Calculated properties

copper(I) chloride (CuCl) [#152], temperature: 600, doping: 21 | a relaxation time of 10 fs in r²SCAN with spin-orbit coupling | (S²σ)_max for electron doping (CRTA, τ = 10 fs, T = 600 K): 9.6 μW/(cm K²) | p-type PF_max (600 K, τ = 10 fs): 30.2 μW/(cm K²)
YRh2Si2 [I4/mmm] | r²SCAN | atomic volume: 16 A^3/atom
intermetallic Os₂Rh [#63] | GGA-PBE | enthalpy of formation: 0.0 eV atom⁻¹
intermetallic Na₃VPt₄ [#217], wavelength: 633, thickness: 10 | GGA-PBE | CIE 1976 a,b chroma: 2 | solar absorptance of a flat surface: 38 % | visible light transmittance of a film 10 nm thick: 18 % | hyperbolic bandwidth: 0.00 eV | difference in %R between polarizations (λ = 633 nm): 0 points
RbSH [P4/nmm] | r²SCAN+rVV10 | atomic volume: 23 A^3/atom
3R-copper indium oxide | r²SCAN | average hole effective mass (r2SCAN): 2.73 m_0 | m*_DOS,e: 0.50 m_0 | lightest principal electron mass: 0.48 m_0 | heaviest principal electron mass: 0.56 m_0 | interband spacing to the next-higher band at the electron band edge: 3.81 eV | DOS effective mass m_d* for holes: 13.14 m_0
NbMoO₅Cl [#6] | r²SCAN+rVV10 | magnetization M: 0.0 Bohr magnetons per atom
intermetallic Sr₄Cu₃Zn [#160] | r²SCAN | density: 3.93 g/cc | cohesive energy: 2.65 eV atom⁻¹
tin tungstate (SnWO₄) [#13] | r²SCAN | density: 6.49 g/cc | energy above the lowest-energy combination of other phases: 47 meV per atom | cohesive energy: 5.74 eV atom⁻¹
strontium gallium phosphide (SrGa₂P₂) [#194] | r²SCAN | electron effective mass: 0.34 m_0
BaRhPbBi [Cmcm] | anisotropic Eliashberg theory in PBEsol | anisotropic Eliashberg T_c: 0.8 K
beryllium zirconium nitride (BeZrN₂) [#156] | r²SCAN | atomic volume: 11 A^3/atom
intermetallic AcIr₃Al₂ [#191] | linear response in PBEsol | λ: 0.88
lithium chloride (LiCl) [#194] | r²SCAN | computed E_g^dir: 7.24 eV; vs measured: LiCl (rock salt, Fm-3m): band gap 9.4 eV (mostly low-temperature values)
barium metaniobate (BaNb₂O₆) [#147] | r²SCAN | computed bandgap: 4.3 eV; vs measured: BaNb2O6 (C2221): band gap 3.84 eV (powder, diffuse reflectance)
NbOBr2 [P2], gap: HSE06, wavelength: 589, thickness: 500 | r²SCAN with independent particles and HSE06's gap, at long wavelengths | n(0) (IPA): 2.27 | long-wavelength birefringence in the independent-particle approximation: 0.393